Simulation summary

- Rb4PtPdF12 [#166]: PBE computed lowest direct band-gap energy E_dir 1.562 eV
- MgCdSSe [P3m1], -1.6% biaxial strain in the (10-10) plane: HSE06@PBE computed band gap Eg 2.2 eV
- monoclinic hafnium dioxide [#14]: HSE06@PBE computed band gap Eg 5.9 eV [experimental value: band gap 5.8 eV (monoclinic)]
- In2PAs [#115]: PBEsol crystallographic density Dx 5.231 g/cc, nearest-neighbor distance averaged over all atoms 2.572 angstrom, lattice constant a 4.224 angstrom, c-axis length 5.970 angstrom, shortest interatomic distance involving In 2.558 angstrom
- W4Mo3 [#42], under biaxial strain of -0.5% in the (001) plane: PBE density of electronic states g(E) within roughly 0.2 eV on either side of the Fermi level 0.533 states/eV per atom
- TaTiNb2Cu4 [#99], at 4 GPa: vdW-DF2 computed band gap Eg 0.0 eV
- GeAsSbSe4 [#160]: PBE+D3(BJ) volume per atom 23 Å3/atom
- Sn2Ge3SiN8 [Cm], +0.5% biaxial strain in the (001) plane: PBEsol lattice constant a 10.35 angstrom, unit cell dimension b 5.972 angstrom, c-axis length 6.002 angstrom, crystallographic density Dx 6.513 g/cc, nearest-neighbor distance averaged over all atoms 1.952 angstrom, shortest N–X distance (X in the first shell) 1.897 angstrom
- In2Al2PAs3 [#160], under biaxial strain of -1.6% in the (11-20) plane: r²SCAN strain along the (11-20) plane normal 1.735 %
- PbCdSSe [P63mc]: LDA computed lowest direct band-gap energy E_dir 1.040 eV
- Ga2SiTe [#156]: LDA frequency of the lowest Γ-point optical mode (negative values denote imaginary frequencies) 42.63 cm-1
- LuRe6Sn6 [#191], +2.4% (0001) biaxial strain, out-of-plane dimension fixed: PET-OMAD-S (machine-learned potential) elastic strain energy 27.83 meV/atom, direction-averaged in-plane stress σip (positive for tension) 9.506 GPa
- LaB2 [#191], under biaxial strain of -1.5% in the (11-20) plane: PBE (remark: without LO-TO splitting) maximum zone-center phonon frequency (no LO-TO splitting) 600 cm-1
- LiMgZnMn3O8 [#160]: SevenNet-l3i5 (machine-learned potential) volume per atom 11 Å3/atom
- L12 Fe3Ga [Pm-3m]: r²SCAN density of electronic states g(E) within roughly 0.2 eV on either side of the Fermi level 0.361 states/eV per atom, ⟨vF⟩ 3.417 10⁵ m/s, spin polarization near EF -49.60 %, maximum site-projected spin moment 2.531 Bohr magnetons [experimental value: Fe3Ga (Fm-3m): ordered moment 2.5 μB (for Fe)]
- nickel monoxide (NiO) [#166], under biaxial strain of +3% in the (11-20) plane: MS2 (remark: doubtful) electron effective mass 1.07 m₀
- Ga2SeS [#186], under biaxial strain of -1.5% in the (0001) plane: PET-MAD-S 1.6+D3(BJ) (machine-learned potential) elastic strain energy 4.539 meV/atom, direction-averaged in-plane stress σip (positive for tension) -2.185 GPa
- TiPt2NiSi4 [#6], +1% uniaxial strain parallel to [010]: PBE lattice constant a 5.493 angstrom, unit cell dimension b 3.542 angstrom, c-axis length 6.101 angstrom, crystallographic density Dx 8.521 g/cc, nearest-neighbor distance averaged over all atoms 2.428 angstrom, shortest Pt–X distance (X in the first shell) 2.425 angstrom
- Ba2ZrTiO6 [#123], +0.8% uniaxial strain parallel to [001]: PBE computed band gap Eg 1.8 eV [experimental value: unstrained Ba2ZrTiO6 (alloy, Pm-3m): band gap 3.3 eV (diffuse reflectance)]
- TiHfCN [Cm]: PBEsol lattice constant a 13.67 angstrom, unit cell dimension b 3.116 angstrom, c-axis length 6.224 angstrom, crystallographic density Dx 9.742 g/cc, nearest-neighbor distance averaged over all atoms 2.167 angstrom, cell angle beta (conventional cell) 103.2 degrees
- Ni2Pt2GeSi3 [#6], +1.6% uniaxial strain parallel to [010]: MACE-MPA-0 (machine-learned potential) elastic strain energy 0.977 meV/atom, uniaxial stress σ (positive in tension) 1.386 GPa
- ScAlN2 [#33]: LDA hole effective mass (harmonic mean over directions) 0.831 m₀
- elpasolite-type Cs2AgInF6, +1.5% uniaxial strain parallel to [001]: MACE-MPA-0 (machine-learned potential) elastic strain energy 0.220 meV/atom, uniaxial stress σ (positive in tension) 0.230 GPa
- tetragonal Ba-122 [#139], under biaxial strain of -1% in the (001) plane: PBE (remark: doubtful) volume per atom 20 Å3/atom [experimental value: unstrained BaFe2As2 (I4/mmm): volume 20.43 Å³/atom (293 K, diffraction)]
- Ag3CdNiSe4 [P-43m], spins ferromagnetic: RPBE volume per atom 26 Å3/atom
- Au2ZnSnS4 [#82]: r²SCAN crystallographic density Dx 6.505 g/cc, nearest-neighbor distance averaged over all atoms 2.395 angstrom, lattice constant a 5.717 angstrom, c-axis length 11.03 angstrom, average nearest-neighbor distance at the 4-coordinate Au site 2.507 angstrom
- CsNaH2 [#166]: PBE electron effective mass 0.51 m₀
- Ca2PbP2 [P-4m2]: HSE06 computed lowest direct band-gap energy E_dir 0.986 eV
- RuNiCu [Fmm2], at 15 GPa: r²SCAN computed band gap Eg 0.0 eV
- In4ScAlN6 [#156], at 5 GPa: PET-OMat-S (machine-learned potential) frequency of the lowest Γ-point optical mode (negative values denote imaginary frequencies) 47.29 cm-1
- Cu3Au-type HfRh3, at 10 GPa: PBEsol lattice constant a 3.841 angstrom, crystallographic density Dx 14.28 g/cc, nearest-neighbor distance averaged over all atoms 2.716 angstrom, shortest Rh–X distance (X in the first shell) 2.716 angstrom, longest center-to-vertex distance in the Rh coordination polyhedron 2.716 angstrom, volume strain εV -3.625 % [experimental value: HfRh3 (Cu3Au type, Pm-3m) at ambient pressure: a = 3.916 Å]
- AuCrO2 [#12]: r²SCAN B0 180 GPa